First-principles data

* ZnAl2Se4 (I-4): DFT-PBE volume per atom 24.9 Å³/atom [lab value: volume 23.58 Å³/atom (diffraction)]
* monoclinic Li2CrO3 (P2/c, monoclinic): r²SCAN+U volume per atom 9.6 Å³/atom